Simulation summary

WC predicts that the Tl (11-20) surface (P63/mmc) (6.9 Å film) (remark: doubtful: it includes the strain energy of another functional's geometry) has an E_surf of 0.41 J m-2. In the lab, Tl (phase not stated) shows a mean surface energy of 0.56 J/m² (553 K).
GGA-PBEsol predicts that the (110) surface of W2MoSi6 (Fmmm) (5.9 Å film) has an E_surf of 2.76 J m-2.
HSE06@PBE gives the Cd3SSe2 (100) surface (I-4m2) (8.6 Å film) an ionization potential of 6.35 eV.
DFT-LDA gives a substitutional S impurity at the C site (S_C) (next to 3 Nb and 3 Ti) in Ti3NbAl2C2 (P3m1) (1 in 8) (remark: doubtful: it includes the strain energy of another functional's geometry) a substitutional energy of 0.06 eV.
GGA-PBEsol gives a neutral N vacancy (V_N) (site 2 of 3) in HfTiNbN3 (Imm2) (30-atom cell) an electronic DOS in a window of about ±0.4 eV centered on the Fermi energy of 0.410 states/eV per atom.
GGA-PBEsol gives a substitutional Sb impurity at the Se site (Sb_Se) (next to 2 Pt and 1 Zr) in a sheet of ZrPt2Se3Te3 (11.1% Sb) (remark: doubtful) a vacuum work function of 4.62 eV.
r²SCAN predicts that the TiFeB2 (100) surface (Pmn21) (9.1 Å film) (remark: not the ground state; doubtful: it includes the strain energy of another functional's geometry) has an E_surf of 3.39 J m-2.
GGA-PBEsol gives Mg3ZnCl8 (P1) an alloy formation enthalpy from the Pna21 parent compounds ZnCl2 and MgCl2 of 0.549 meV/atom.
PET-OMAD-S (machine-learned potential) gives a substitutional Se impurity at the S site (Se_S) (next to 1 Hg and 3 Zn) in HgZnS2 (P63mc) (1 in 16) a substitutional energy of 0.13 eV.
r²SCAN gives the brookite TiO2 (010) surface (Pbca) (4.6 Å film) an ionization potential of 8.42 eV. As measured, TiO2 (phase not stated) has an ionisation energy of 7.3 eV.
GLLB-SC predicts that a sheet of HfZr2Se6 (R-3) (1 layer) has a calculated bandgap of 1.15 eV.
MACE-MPA-0 (machine-learned potential) gives La2YScO6 (Pm) (remark: doubtful: the cell and its end members may not have kept one structure) an alloy formation enthalpy from the P21/m parent compounds LaYO3 and LaScO3 of 31.42 meV/atom.
GGA-PBEsol gives cubic ZrOS a cell volume per atom of 15.2 Å³/atom. Experiment gives it a volume of 15.40 Å³/atom (diffraction).
DFT-LDA gives a neutral Hf vacancy (V_Hf) (site 1 of 2) in HfZrMoN3 (P3m1) (48-atom cell) a mean radial displacement of the defect's first coordination shell (positive outward) of 0.065 Å and a greatest distance moved by any host atom of 0.085 Å.
GGA-PBE predicts that Pt6GaSn (P4/mmm) has a unit-cell edge length a of 4.004 Å and a c lattice constant of 7.993 Å.
HSE06@PBE predicts that a sheet of GeO (P4/nmm) (3 layers) has a calculated bandgap of 1.98 eV.
DFT-LDA gives the Ga2AlAs3 (010) surface (Imm2) (18.3 Å film) a conduction band minimum below the vacuum level of 4.41 eV.
DFT-LDA predicts that SiGeCO6 (P2) (remark: doubtful: the cell and its end members may not have kept one structure) has an alloy formation enthalpy from the C222 parent compounds Si2GeO6 and GeC2O6 of -23.79 meV/atom.
PET-MAD-S 1.6 (machine-learned potential) gives PbZrS3 (Pnma) a formation energy from the elements of -1.40 eV atom⁻¹.
GGA-PBE predicts that a substitutional Zn impurity at the Ga site (Zn_Ga) in AuGaO2 (P63/mmc) (12.5% Zn) has an electronic DOS in a window of about ±0.4 eV centered on the Fermi energy of 0.154 states/eV per atom.
r2SCAN+rVV10 predicts that the rhombohedral Bi (11-20) surface (R-3m) (4.6 Å film) (remark: doubtful: it includes the strain energy of another functional's geometry) has an E_surf of 0.38 J m-2. In the lab, Bi (phase not stated) shows a mean surface energy of 0.501 J/m² (509 to 518 K).
AM05 gives a neutral Na vacancy (V_Na) (10-fold site) in Ag3Na5O4 (I4/mmm) (24-atom cell) a calculated widest band gap in the vicinity of the Fermi level of 0.551 eV and a calculated energy separation between the highest filled and lowest empty states of 0.000 eV.
GGA-PBE gives the NaBiS2 (11-20) surface (R-3m) (4.1 Å film) an ionization potential of 4.95 eV.
MACE-MPA-0 (machine-learned potential) gives SrTiNi2Sb2 (R3m) a C44 of 35.54 GPa.